[PET-MAD-S 1.6 (machine-learned potential)] SiC₇ (P4̄3m, cubic), -1% biaxial strain in the (001) plane: volume = 6.8 Å³ per atom
[SevenNet-l3i5 (machine-learned potential)] Pd₃NiGeSi₃ (Pm, monoclinic): lowest optical-branch frequency at the BZ center (negative for an imaginary mode) = 68.98 cm⁻¹
[PET-MAD-S 1.6 (machine-learned potential)] CuBiNF (P3m1) (remark: without LO-TO splitting): ω_max(Γ) = 626 cm⁻¹
[TPSS] ZrPtS₂Se₂, free-standing 2D crystal (remark: doubtful): electron affinity (EA) = 4.78 eV
[PBEsol] Pb2GaTaN4 (P4mm), at 9 GPa: volumetric strain = -5.906 %
[PBEsol] K₂LiVS₄ (Fddd, orthorhombic), -2% biaxial strain in the (001) plane: volume = 24.2 Å³ per atom
[r2SCAN] MnFePd6 (Fm-3m) (remark: doubtful): spin polarization near E_F = -40.17 %
[PBE] galena (PbS) (Fm-3m): VRH shear modulus G = 31.13 GPa, isotropic Young's modulus in the Voigt–Reuss–Hill (VRH) scheme = 78.57 GPa, elastic stiffness constant C11 = 130.6 GPa, elastic stiffness constant C12 = 17.14 GPa, elastic stiffness constant C44 = 20.34 GPa [expt.: shear modulus = 31.9 GPa (galena, 298 K, Voigt-Reuss-Hill average), Young's modulus = 70.4 GPa (ultrasonic pulse echo), C11 = 127 GPa (galena, single crystal, 298 K), C12 = 29.8 GPa (cubic), C44 = 24.8 GPa (300 K)]
[PBEsol] KLaTi2O6 (Pmm2): longest O bond length in the first coordination shell = 1.999 Å
[PW91] NiAl2 (I4/mmm), +4.5% shear strain between [001] and [100]: DOS within ~0.2 eV of E_F = 0.261 states/eV per atom, mean carrier speed at the Fermi energy = 8.044 10⁵ m/s, strain energy E_s = 9.479 meV/atom, shear component of the stress tensor = 5.084 GPa
[MACE-MPA-0 (machine-learned potential)] RuCo2 (C2/m): volume = 12.1 Å³ per atom
[PBE] FePd (R3̄m, rhombohedral): DOS within ~0.2 eV of E_F = 0.838 states/eV per atom, mean carrier speed at the Fermi energy = 3.910 10⁵ m/s, spin polarization near E_F = -67.64 %, max. atomic spin moment m_s = 2.935 Bohr magnetons [expt.: FePd (P4/mmm): ordered moment = 2.9 μB (for Fe, neutron diffraction)]
[PBEsol] ordered Cd₀.₅Hg₀.₅S (P3m1, trigonal), -3.6% biaxial strain in the (10-10) plane: c-axis lattice parameter = 6.507 Å, mass per unit volume = 6.423 g/cm³, average nearest-neighbor distance = 2.510 Å, shortest S nearest-neighbour distance = 2.505 Å, longest S bond length in the first coordination shell = 2.534 Å, relative change in the (101̄0) interplanar spacing = 4.209 %
[PBE+D3(BJ)] MoSeTe (P6̄m2, hexagonal): lowest optical-branch frequency at the BZ center (negative for an imaginary mode) = 31.36 cm⁻¹
[GW (G0W0@PBE)] TiSiO₄ (F4̄3m, cubic), at 6 GPa: calculated band-gap energy = 7.24 eV
[r2SCAN] Y₂CoMnO₆ (P6̄m2, hexagonal): max. atomic spin moment m_s = 3.684 Bohr magnetons
[PBEsol] BaSrTi₂O₆ (P4/mmm, tetragonal): CBM effective mass = 0.55 m₀
[PBE] Cu₂InGaTe₄ (I4̄, tetragonal) (remark: doubtful: the gap is so narrow that the bands may be crossed or inverted): calculated band-gap energy = 0.08 eV [expt.: Cu2InGaTe4 (alloy, I-42d): band gap = 1.27 eV (film, optical absorption)]
[rev-vdW-DF2] HfSSe (P3m1, trigonal), -3% uniaxial strain along [0001]: calculated band-gap energy = 0.64 eV
[PBE] PtNi₃GeSi₃ (Pm, monoclinic): volume = 13.4 Å³ per atom
[PBEsol] MgGeN₂ (P3m1, trigonal), -1.5% biaxial strain in the (0001) plane: volume = 11.8 Å³ per atom
[PBE] Ni4MnCu3 (I4/mmm): lattice constant a = 5.127 Å, c-axis lattice parameter = 7.015 Å, mass per unit volume = 8.650 g/cm³, average nearest-neighbor distance = 2.522 Å, shortest Mn nearest-neighbour distance = 2.522 Å, longest Mn bond length in the first coordination shell = 2.564 Å
[HSE06@PBE] K₂PO₃F (Pnma, orthorhombic), +1.2% uniaxial strain along [100]: calculated band-gap energy = 6.43 eV
[r2SCAN] FeRhNiAl (Pmmm, orthorhombic), on the lattice of FeRhPtAl: DOS within ~0.2 eV of E_F = 0.701 states/eV per atom, mean carrier speed at the Fermi energy = 3.056 10⁵ m/s, spin polarization near E_F = -59.49 %, max. atomic spin moment m_s = 3.255 Bohr magnetons